Simulation summary

With r²SCAN+rVV10, we obtain for HfTaSSe3 (P3m1) an atomic volume of 23.0 Å3/atom.

Calculations on Fe3Ni (Pm-3m) (on the lattice of Fe3Pt) with DFT (PBE) (remark: doubtful) yield an average Fermi velocity of 2.452 10⁵ m/s.

With DFT (PBEsol), we obtain for Li2GaAlO4 (C2/m) (+1% biaxial strain in the (001) plane) an E(ε) − E(0) of 1.365 meV/atom and an average in-plane normal stress (+ tensile, − compressive) of 2.507 GPa.

Calculations on BaZnOS (Cmcm) (-1% uniaxial strain along [100]) with PBEsol+U yield an atomic volume of 18.9 Å3/atom. Measurements on unstrained BaZnOS (Cmcm) find a volume of 19.47 Å³/atom (240 K, diffraction).

Calculations on InP (-3% biaxial strain in the (001) plane) with DFT (PBE) yield an E(ε) − E(0) of 13.74 meV/atom and an average in-plane normal stress (+ tensile, − compressive) of -2.795 GPa.

With DFT (PBE), we obtain for RuNiAl2 (Cmmm) (+3% uniaxial strain along [100]) a density of electronic states g(E) within roughly 0.2 eV on either side of the Fermi level of 0.252 states/eV per atom.

Calculations on LaScTa2O8 (Cm) with SevenNet-0 (machine-learned potential) yield an atomic volume of 13.9 Å3/atom.

With EAM (force field), we obtain for L10 FePd (P4/mmm) an atomic volume of 13.4 Å3/atom.

Calculations on Ca3ZnO4 (Pmm2) with vdW-DF-cx yield an effective mass of electrons of 0.37 m_0.

With Stillinger-Weber (force field), we obtain for ordered ZnS0.5Se0.5 (P-4m2) (+1% biaxial strain in the (001) plane) an E(ε) − E(0) of 1.337 meV/atom and an average in-plane normal stress (+ tensile, − compressive) of 0.995 GPa.

With DFT (PBEsol), we obtain for Rh2O3(II)-type In2O3 (-3.6% uniaxial strain along [001]) (remark: doubtful) a reciprocal of the direction-averaged inverse hole effective mass of 1.956 m_0.

With DFT (PBE), we obtain for CoNi3Si8 (R-3m) a density of electronic states g(E) within roughly 0.4 eV on either side of the Fermi level of 0.203 states/eV per atom.

With DFT (PBE), we obtain for ordered Ge0.5Si2.5N4 (Pm) an atomic volume of 11.0 Å3/atom.

Calculations on BaSrZrTiO6 (P42/mmc) with rigid-ion Morse (force field) yield a shear modulus (VRH average) of 89.13 GPa, a Hill Young's modulus EH of 227.8 GPa, a highest phonon frequency at q = 0 for the cell used in the calculation of 891.5 1/cm, a relative energy E_rel (reference: F-43m ordering) of -2.132 meV/atom, a Poisson's ratio (Voigt–Reuss–Hill average) of 0.278 and a longitudinal sound speed in the polycrystalline material of 7.138 km s⁻¹.

With DFT (r2SCAN), we obtain for Ti4Co5Ni (P4/mmm) a total magnetic moment per atom of 0.55 μB per atom.

Calculations on TaRuP2 (Pmm2) with DFT (PBEsol) yield an atomic volume of 14.2 Å3/atom.

With DFT (PBEsol), we obtain for Ti5Ge3 (P63/mcm) (-3% uniaxial strain along [1-100]) a strain averaged over the two transverse directions of 0.850 %.

With hybrid DFT (HSE06), we obtain for cubic perovskite PbSnO3 (at 7.5 GPa) a calculated smallest direct gap of 4.155 eV. In experiments on PbSnO3 (Fd-3m) at ambient pressure, the band gap is 2.8 eV (powder, UV-vis diffuse reflectance).

With PBE+D3(BJ), we obtain for Sn4SSe6Te (Pm) a heat of formation of -0.33 eV atom⁻¹.

Calculations on ordered SnS0.5Se0.5 (P4/mmm) (+0.8% uniaxial strain along [100]) with DFT (r2SCAN) yield an atomic volume of 26.0 Å3/atom.

Calculations on TiCu (P-6m2) with DFT (PBEsol) yield a heat of formation of 0.10 eV atom⁻¹. Measurements on TiCu (P4/nmm) find a formation enthalpy of -0.1153 eV/atom (calorimetry).

Calculations on HfSnTi2O8 (P2) with DFT (PBEsol) yield an average Sn-site bond length (6 nearest neighbors) of 2.057 Å.

With DFT (r2SCAN), we obtain for IrTe2 (C2/m) (+2% biaxial strain in the (001) plane) a d_max from Te to its first coordination shell of 2.971 Å and a strain along the (001) plane normal of -2.170 %.

Calculations on ordered CdSe0.2Te0.8 (R3m) (+0.8% biaxial strain in the (0001) plane) with bond-order (force field) yield an atomic volume of 33.0 Å3/atom.

Calculations on a 2D sheet of Bi3SbTe6 (-3% biaxial strain in its plane) with DFT (PBEsol) yield a calculated band gap of 1.02 eV.

With DFT (PBEsol), we obtain for MnNi3O4 (P2/m) (+2% biaxial strain in the (001) plane, other dimensions held) (remark: doubtful: differences from other cells or methods may come from unequal k-meshes, smearings or other settings) a largest local spin magnetic moment μ_spin of 3.729 μB.

Calculations on Ga2S2Se (P-3m1) (on the lattice of Sc2S2Se) with PBE+D3(BJ) (remark: doubtful) yield an average nearest-neighbor distance ⟨dNN⟩ of 2.391 Å.

With optB88-vdW, we obtain for AlTaC2 (P63mc) a calculated smallest direct gap of 1.236 eV.

Calculations on delafossite YCuO2 (R-3m) (+1% uniaxial strain along [0001], other dimensions held) with DFT (PBE) yield an E(ε) − E(0) of 1.292 meV/atom and an axial stress under uniaxial loading (tensile positive) of 2.589 GPa.

With DFT (PBEsol), we obtain for Ta2AuAg (Pmmm) a density of electronic states g(E) within roughly 0.2 eV on either side of the Fermi level of 0.778 states/eV per atom and an average Fermi velocity of 4.832 10⁵ m/s.

With DFT (PBE), we obtain for Li2AgAlN2 (Pmn21) a reciprocal of the direction-averaged inverse hole effective mass of 1.761 m_0.

Calculations on Cr5Fe6AlO16 (Cm) with DFT (r2SCAN) yield a total magnetic moment per atom of 0.03 μB per atom.